First-principles data

According to HSE06 hybrid DFT, LaPdAlSi2 (space group I-4m2) has a computed electronic band gap of 0.00 eV.
According to HSE06 hybrid DFT, LiYb(CN2)2 (space group Pbcn, orthorhombic) has a computed electronic band gap of 2.97 eV.
According to HSE06 hybrid DFT, CaAu2 (space group Imma) has a computed electronic band gap of 0.00 eV.
At the HSE06 hybrid DFT level, CrTiSe4 (space group P2/m, monoclinic) shows a computed electronic band gap of 0.00 eV.
At the HSE06 hybrid DFT level, KCa3SbO6 (space group R-3c, rhombohedral) shows a computed electronic band gap of 4.80 eV.
According to r2SCAN meta-GGA, ordered ScGa2.5Al0.5 (space group Pbam, orthorhombic) has a computed electronic band gap of 0.00 eV.
At the HSE06 hybrid DFT level, NaLiWCl6 (space group P-31c, trigonal) shows a computed electronic band gap of 1.45 eV.
At the HSE06 hybrid DFT level, WAs2 (space group C2/m, monoclinic) shows a computed electronic band gap of 0.00 eV.
At the r2SCAN meta-GGA level, Mn5Sb4 (space group I4/m, tetragonal) shows a computed electronic band gap of 0.00 eV.
According to HSE06 hybrid DFT, NaLiNb2Te4 (space group P-3m1) has a computed electronic band gap of 0.81 eV.
When CuTi2S4 (spinel, Fd-3m) is measured, the band gap is 0 eV (metallic, no gap). At the HSE06 hybrid DFT level, rhombohedral CuTi2S4 shows a computed electronic band gap of 0.00 eV.
At the HSE06 hybrid DFT level, SrCuMnS3 (space group P21/m) shows a computed electronic band gap of 0.00 eV.
At the HSE06 hybrid DFT level, Cs2PbNpS4 (space group P2/m, monoclinic) shows a computed electronic band gap of 1.81 eV.
According to HSE06 hybrid DFT, ScMnRuSi2 (space group I-4m2, tetragonal) has a computed electronic band gap of 0.00 eV.
At the HSE06 hybrid DFT level, C14H13AgBF4N5 (space group P-1, triclinic) shows a computed electronic band gap of 3.19 eV.
In experiments on AgF2 (alpha-AgF2, Pbca), the band gap is 2.2 eV (ceramic, spectroscopic ellipsometry). At the HSE06 hybrid DFT level, AgF2 (space group Cmce) shows a computed electronic band gap of 2.63 eV.
At the r2SCAN meta-GGA level, AgRhO3 (space group R-3, rhombohedral) shows a computed electronic band gap of 0.00 eV.
At the HSE06 hybrid DFT level, Ca2IrO4 (space group Cmmm, orthorhombic) shows a computed electronic band gap of 1.37 eV.
According to HSE06 hybrid DFT, B8O (space group Cm) has a computed electronic band gap of 3.15 eV.
At the HSE06 hybrid DFT level, CaAgF5 (space group P-1, triclinic) shows a computed electronic band gap of 2.96 eV.
According to HSE06 hybrid DFT, LiNbO3-type LiUO3 has a computed electronic band gap of 3.72 eV.
According to r2SCAN+U+rVV10, CuMoBr6 (space group R-3) has a computed electronic band gap of 0.00 eV.
At the r2SCAN meta-GGA level, RbNaCN2 (space group P2/c) shows a computed electronic band gap of 3.47 eV.
According to HSE06 hybrid DFT, Na4CdGe2Se6 (space group C2, monoclinic) has a computed electronic band gap of 2.88 eV.
According to HSE06 hybrid DFT, HgIr2S4 (space group Fd-3m) has a computed electronic band gap of 1.87 eV.
At the HSE06 hybrid DFT level, Tl3ScF6 (space group Fm-3m) shows a computed electronic band gap of 4.00 eV.
According to HSE06 hybrid DFT, La8GeSe7 (space group Fm-3m, cubic) has a computed electronic band gap of 0.00 eV.
At the r2SCAN+rVV10 level, K2VTe3 (space group P-1) shows a computed electronic band gap of 0.69 eV.
At the HSE06 hybrid DFT level, ordered CaSe0.8S0.2 (space group Immm, orthorhombic) shows a computed electronic band gap of 2.99 eV.
According to HSE06 hybrid DFT, Mg3NiO4 (space group Cmmm, orthorhombic) has a computed electronic band gap of 5.27 eV.
According to r2SCAN+rVV10, Cs2HfCl4F2 (space group C2/m, monoclinic) has a computed electronic band gap of 4.83 eV.
At the HSE06 hybrid DFT level, NaBaScCl6 (space group P-31c, trigonal) shows a computed electronic band gap of 5.72 eV.